Calculated properties

Sn2Zn4SiGeO12 (space group R3) was studied in DFT-r2SCAN, where its V/N equals 10.1 Å3/atom.
Within SevenNet-0 (machine-learned potential), AlInZn3O6 (space group R3m) (-0.75% [11-20] uniaxial strain) is found to have a V/N of 11.9 Å3/atom.
Within DFT-PBE, SnK4S4 (space group P-43m) (+0.75% equibiaxial strain in (001)) is found to have a V/N of 32.0 Å3/atom.
vanadium nitride (space group P63/mmc) was studied in DFT-PBEsol, where its V/N equals 8.4 Å3/atom. Experimentally, VN (Fm-3m) has a volume of 8.79 Å³/atom (diffraction).
SnSe2 (space group P42/mnm) was studied in DFT-PBE, where its V/N equals 29.6 Å3/atom. Measurements on SnSe2 (P-3m1) find a volume of 25.64 Å³/atom (diffraction).
PZT 50/50 (space group P4mm) (+2.4% equibiaxial strain in (001)) was studied in DFT-PBEsol, where its V/N equals 13.7 Å3/atom.
rutile-type magnesium fluoride (-1.5% equibiaxial strain in (001)) was studied in PET-MAD-S 1.6 (machine-learned potential), where its V/N equals 10.6 Å3/atom. As measured, unstrained MgF2 (P42/mnm) has a volume of 10.73 Å³/atom (diffraction).
HfCrCN (space group Cm) was studied in MACE-MPA-0 (machine-learned potential), where its V/N equals 10.0 Å3/atom.
Within revPBE, layered hexagonal aluminum nitride (space group P63/mmc) (under 10 GPa) is found to have a V/N of 9.7 Å3/atom. Measurements on AlN (P63mc) at ambient pressure find a volume of 10.43 Å³/atom (diffraction).
Within r²SCAN+rVV10, Pb3SO6 (space group Cmcm) is found to have a V/N of 17.3 Å3/atom. Experiment gives Pb3SO6 (P21/m) a volume of 16.23 Å³/atom (diffraction).
Within DFT (LDA), AgInCuSn (space group Pm) (+2.4% biaxial strain in the (001) plane) is found to have a V/N of 19.1 Å3/atom.
Ti2BaSrO6 (space group P4/mmm) (+2% equibiaxial strain in (001)) was studied in rigid-ion Morse (force field), where its V/N equals 12.7 Å3/atom.
AlGaInP3 (space group P3m1) (-1% equibiaxial strain in (0001)) was studied in PET-OMat-S (machine-learned potential), where its V/N equals 22.3 Å3/atom.
Al2AsSb (space group R3m) was studied in DFT-PBEsol, where its V/N equals 25.9 Å3/atom.
Within DFT-PBEsol, Ag2AuIrLu4 (space group R-3m) is found to have a V/N of 20.2 Å3/atom.
Within PET-OMAD-S+D3(BJ) (machine-learned potential), InHF2 (space group P4/mmm) (-2.4% equibiaxial strain in (001)) is found to have a V/N of 15.5 Å3/atom.
Within PBE+D3, Sr2BaSb2 (space group Cmc21) (remark: doubtful: it relaxed to a cell whose proportions differ from the given one's by over 8%) is found to have a V/N of 41.0 Å3/atom.
rock-salt thallium chloride was studied in DFT-PBEsol, where its V/N equals 31.7 Å3/atom. Measurements on TlCl (Pm-3m) find a volume of 29.68 Å³/atom (diffraction).
Within PET-OMat-S (machine-learned potential), Ti2NbVO8 (space group Pmmm) (-0.5% biaxial strain in the (001) plane) is found to have a V/N of 11.1 Å3/atom.
Within DFT-PBE, Ba3BAsO3 (space group P63/mmc) is found to have a V/N of 23.4 Å3/atom. When it is measured, the volume is 22.50 Å³/atom (diffraction).
1T-platinum diselenide (space group P-3m1) was studied in optB88-vdW (remark: doubtful: it relaxed to a cell whose proportions differ from the given one's by over 8%), where its V/N equals 21.8 Å3/atom. Experiment gives PtSe2 (P-3m1) a volume of 20.18 Å³/atom (diffraction).
Within DFT-r2SCAN, aluminum antimonide (space group F-43m) is found to have a V/N of 29.6 Å3/atom. As measured, it has a volume of 28.86 Å³/atom (diffraction).
Within DFT-PBE, Al2GaScN4 (space group P-42m) is found to have a V/N of 12.0 Å3/atom.
Ag3Pd3Mn2 (space group I4mm) was studied in SevenNet-l3i5 (machine-learned potential), where its V/N equals 16.2 Å3/atom.